Computed values

crystal, symmetry, system, method, remark, result, measured
GaInRb2H4, C2/m, -, r2SCAN meta-GGA, -, magnetic moment 0.0 μB per atom, -
antiperovskite Sc3InB, Pm-3m, -, r2SCAN meta-GGA, -, bulk modulus 83 GPa, -
Fe4Rb13O17, P-1, -, r2SCAN+U, -, volume 20 Å³ per atom, -
Be3Ni2Sc, P6/mmm, -, r2SCAN meta-GGA, -, density 4.71 g/cm³; cohesive energy 4.53 eV/atom; states at Fermi level 0.494 per eV per atom, -
BrCl2I, Cm, -, r2SCAN+D4, -, formation energy -0.1 eV per atom, -
MgMoO4, Imm2, -, DFT (PBE), -, volume 30 Å³ per atom, "MgMoO4 (C2/m): volume 13.23 Å³/atom (293 K, diffraction)"
HgTi2N2Cl4, P21/c, -, HSE06 hybrid DFT, -, theoretical least direct gap 1.58 eV, -
GdIrSi, Pnma, -, r2SCAN meta-GGA, the magnetic order is undecided, largest atomic moment 7.08 μB; magnetisation 1.54 T; size of the spin polarisation at Fermi level 13 %; lead of parallel spins over the best other order 1 meV per magnetic atom, -
NiCu3KO6, R-3m, -, r2SCAN meta-GGA, the magnetic order is undecided, largest atomic moment 0.41 μB; magnetisation 0.13 T; size of the spin polarisation at Fermi level 100 %; lead of parallel spins over the best other order 0.0 meV per magnetic atom, -
Zn2NiY6, Immm, -, r2SCAN meta-GGA, -, magnetic moment 0.0 μB per atom, -
Be3Tl2S4, Ibam, -, r2SCAN+rVV10, -, theoretical band gap 1.5 eV, -
WCdMg2N4, Pmn21, -, HSE06 hybrid DFT, -, theoretical band gap 3.6 eV, -
IrLi, Pm-3m, -, DFT (PBE), -, bulk modulus 141 GPa, -
KLiMn2O4, C2/m, -, r2SCAN+U+rVV10, -, largest atomic moment 3.29 μB; magnetisation 0.00 T; lead of parallel spins over the best other order -62.8 meV per magnetic atom, -
Be7Zr6B16, R-3m, -, r2SCAN meta-GGA, -, density 4.94 g/cm³; energy above competing phases 92 meV/atom; cohesive energy 6.10 eV/atom; states at Fermi level 0.14 per eV per atom, -
OsGaSr2O6, I4/m, -, r2SCAN meta-GGA, -, largest atomic moment 1.33 μB; magnetisation 0.00 T; lead of parallel spins over the best other order -56 meV per magnetic atom, -
TaLaBa2O6, Fm-3m, -, r2SCAN meta-GGA, -, shear modulus 49 GPa; Young's modulus 132 GPa, -
ZnMgCaAs2, P3m1, As vacancy, "the study of a defect (r2SCAN, against HSE06's band edges)", -, "defect's formation energy in mid-gap, under the growth that favours it 2.32 eV", -
KNa2GdBr6, P21, -, r2SCAN+rVV10, -, density 3.92 g/cm³; energy above competing phases 24 meV/atom; cohesive energy 3.60 eV/atom, -
FeAl(PO4)2, P1, -, r2SCAN+U, -, magnetic moment 0.0 μB per atom, -
HfSiSe, P4/nmm, -, r2SCAN meta-GGA, -, theoretical band gap 0.0 eV, -
LaLuOs4B4, F222, -, r2SCAN meta-GGA, -, shear modulus 55 GPa; Young's modulus 151 GPa, -
NbBiO4, Pnc2, -, r2SCAN+U, -, volume 14 Å³ per atom, NbBiO4 (P-1): volume 13.55 Å³/atom (diffraction)
CaFeO2Cl, Cmcm, -, r2SCAN+U, -, largest atomic moment 2.57 μB; magnetisation 0.00 T; lead of parallel spins over the best other order -29 meV per magnetic atom, -
SrSeO3, P21/m, -, DFT (PBE), -, theoretical least direct gap 3.76 eV, -
Na4O(OH)2, Pbam, -, r2SCAN+rVV10, -, volume 12 Å³ per atom, -
MgH2P2O5, C2, -, DFT (PBE), -, magnetic moment 0.0 μB per atom, -
Be2Cu2Co, I4/mmm, -, DFT (PBEsol), -, logarithmic mean energy of the phonons that couple 28.9 meV; product of λ and the phonons' mean square energy 249 meV², -
VAg2KS4, P2, -, r2SCAN+rVV10, -, density 3.47 g/cm³; energy above competing phases 28 meV/atom; cohesive energy 3.82 eV/atom, -
Tc2N, Pnnm, spin-unpolarized, DFT (PBE), -, formation energy 0.1 eV per atom, -
HgBaS2, Pmc21, -, r2SCAN meta-GGA, -, theoretical band gap 1.5 eV, -
Na2MnOF4, Immm, -, r2SCAN+U, -, largest atomic moment 2.34 μB; magnetisation 0.00 T; lead of parallel spins over the best other order -126 meV per magnetic atom, -